First-principles data

## rock-salt BaS, +1.5% (111) biaxial strain, out-of-plane dimension fixed
DFT (PBE) results
calculated direct gap E$_g$,dir: 2.388 eV
experimental value: unstrained BaS (NaCl type, Fm-3m): smallest direct gap = 3.94 eV (single crystal, 2 K, direct gap at X point)

## CsZnCl$_3$ [No. 221]
DFT (r2SCAN) results
CBM effective mass: 0.24 m₀

## rock-salt KBr [Fm-3m]
GW (G0W0 from LDA) results
calculated electronic band gap: 7.03 eV
experimental value: band gap = 7.3 eV (threshold of recombination-luminescence excitation)

## delafossite AgInO$_2$ [No. 166], +2.4% (0001) biaxial strain
DFT (PBEsol) results
remark: without LO-TO splitting
highest-frequency Γ mode without LO–TO splitting: 590 cm^-1
experimental value: unstrained AgInO2 (3-layer polytype, R-3m): highest zone-centre phonon = 614 cm⁻¹ (powder, Raman)

## cubic BaCl$_2$
GLLB-SC results
calculated electronic band gap: 9.69 eV

## cubic NbC, at a pressure of 2.5 GPa
PET-OMAD-S (machine-learned potential) results
incompressibility: 276 GPa
experimental value: NbC (Fm-3m) at ambient pressure: bulk modulus = 296 GPa

## AlB2-type YSi$_2$
DFT (PBEsol) results
min. optical phonon freq. at Γ (imag. as negative): 137.5 cm^-1

## defect chalcopyrite HgGa$_2$Te$_4$
WC results
CBM effective mass: 0.08 m₀

## ordered ZnS$_{0.5}$Te$_{0.5}$ [No. 160]
Stillinger-Weber (force field) results
average volume per atom: 24.3 A^3/atom

## ZrSiO$_4$ [No. 141]
PET-OMAD-S (machine-learned potential) results
Voigt–Reuss–Hill shear modulus: 99.41 GPa
Young's modulus (Voigt–Reuss–Hill average): 257.9 GPa
elastic stiffness coefficient c$_{11}$: 389.8 GPa
elastic stiffness coefficient c$_{12}$: 63.07 GPa
elastic stiffness coefficient c$_{13}$: 144.3 GPa
elastic stiffness coefficient c$_{33}$: 448.8 GPa
experimental value: shear modulus = 98.5 GPa (zircon, 293 K, resonant ultrasound spectroscopy), Young's modulus = 165 GPa (zircon, ceramic, 298 K), C11 = 424.3 GPa (zircon, single crystal, 298 K, nonmetamict), C12 = 70.3 GPa (ultrasonic pulse superposition and phase comparison), C13 = 154.2 GPa (zircon, single crystal, 298 K), C33 = 490 GPa (zircon)

## LaCuAs$_2$ [No. 129]
DFT (PBEsol) results
mass density: 7.260 g/cm3
mean nearest-neighbor separation: 2.701 Å
unit-cell parameter a: 3.976 Å
c lattice constant: 10.19 Å
La-site bond length averaged over the 12 nearest neighbours: 3.171 Å

## wurtzite ZnS
hybrid DFT (HSE06) results
calculated direct gap E$_g$,dir: 3.550 eV
experimental value: band gap = 3.91 eV (2H, 2 K, gap at Gamma)

## hexagonal La$_2$O$_3$ [No. 164], uniaxial strain ε = -1.2% along [0001]
LAK results
average volume per atom: 16.9 A^3/atom
experimental value: unstrained La2O3 (Ia-3): volume = 18.62 Å³/atom (diffraction)

## Cd2ZnTe3 [I-4m2]
HSE06@PBE results
calculated direct gap E$_g$,dir: 1.610 eV

## α-Sn [Fd-3m], -0.8% uniaxial strain along [110]
WC results
calculated electronic band gap: 0.00 eV
experimental value: unstrained Sn (α, Fd-3m): band gap = 0.0 eV (0 K)

## HfMoC [No. 156]
DFT (PBE) results
density of states within about 0.2 eV of the Fermi energy: 0.658 states/eV per atom
⟨v$_F$⟩: 2.180 10⁵ m/s

## hexagonal Na$_3$Sb [No. 194], +2% (0001) biaxial strain, out-of-plane dimension fixed
DFT-LDA results
harmonic average of the effective mass of holes over crystal directions: 0.175 m₀
strain energy per atom: 4.164 meV per atom
direction-averaged in-plane stress σ$_{ip}$ (positive for tension): 1.208 GPa

## rock-salt PbSe, -1.5% (111) biaxial strain
PET-MAD-S 1.6 (machine-learned potential) results
average volume per atom: 29.3 A^3/atom
experimental value: unstrained PbSe (Fm-3m): volume = 28.71 Å³/atom (diffraction)

## ordered Sr$_{0.5}$Ca$_{0.5}$O [No. 123]
rigid-ion Morse (force field) results
E$_{mix}$ (ref. SrO and CaO, both Fm$\bar{3}$m): 56.44 meV per atom

## TaTiMoP$_3$ [No. 156]
DFT (PBEsol) results
remark: without LO-TO splitting
highest-frequency Γ mode without LO–TO splitting: 412 cm^-1

## BeTe [No. 216]
DFT (PBEsol) results
elastic stiffness coefficient c$_{44}$: 50.22 GPa
Poisson's ratio (Voigt–Reuss–Hill average): 0.225
longitudinal sound velocity v$_l$ (polycrystalline): 4.724 km/s
shear sound speed (polycrystalline): 2.815 km/s
θ$_D$ from elastic constants: 330.6 K

## Sc2InN3 [P-3m1]
DFT (PBEsol) results
incompressibility: 202 GPa

## cubic BAs, uniaxial strain ε = +0.8% along [001]
DFT-LDA results
strain energy per atom: 0.664 meV per atom
uniaxial stress σ (positive in tension): 2.044 GPa

## 2H-CuScO2 [P63/mmc]
DFT (PBEsol) results
Voigt–Reuss–Hill shear modulus: 46.83 GPa
Young's modulus (Voigt–Reuss–Hill average): 127.2 GPa
elastic stiffness coefficient c$_{11}$: 218.7 GPa
elastic stiffness coefficient c$_{12}$: 72.19 GPa
elastic stiffness coefficient c$_{13}$: 110.1 GPa

## δ-Al3Ni2 [P-3m1]
DFT (PBE) results
average volume per atom: 13.9 A^3/atom

## T2-MgAl2C2 [P-3m1], -1% uniaxial strain along [11-20]
PET-OMat-S (machine-learned potential) results
average volume per atom: 11.5 A^3/atom
experimental value: unstrained MgAl2C2 (P-3m1): volume = 11.49 Å³/atom (298 K, diffraction)

## Zn3CdSe4 [Cm]
PBE0@PBE results
calculated electronic band gap: 2.75 eV
experimental value: Zn3CdSe4 (alloy, F-43m): band gap = 2.46 eV (film, 15 K, photoluminescence)

## LaAlGe [No. 109], +3.6% (001) biaxial strain
DFT (PBEsol) results
remark: doubtful
electron-phonon resistivity at 300 K: 51.2 micro-ohm cm
experimental value: unstrained LaAlGe (body-centred tetragonal, LaPtSi type, I41md): resistivity = 68 μΩ cm (single crystal, 300 K)

## L12 PdPt$_3$
rSCAN results
remark: doubtful: it includes the strain energy of another functional's geometry
ΔE$_{mix}$ vs. Fm$\bar{3}$m Pd and Fm$\bar{3}$m Pt: -32.03 meV per atom

## wurtzite AlN, +1% (0001) biaxial strain
GW (G0W0 from PBE) results
calculated direct gap E$_g$,dir: 5.716 eV
experimental value: unstrained AlN (2H, P63mc): band gap = 6.2 eV (direct)

## Pt2Si [I4/mmm], at 8 GPa
DFT (PBEsol) results
electron-phonon resistivity at 300 K: 3.9 micro-ohm cm
experimental value: Pt2Si (I4/mmm): resistivity = 35.2 μΩ cm (film, 295 K, four-point probe)

## Nb$_3$Al [No. 71]
DFT (PBE) results
density of states within about 0.2 eV of the Fermi energy: 1.008 states/eV per atom
⟨v$_F$⟩: 3.183 10⁵ m/s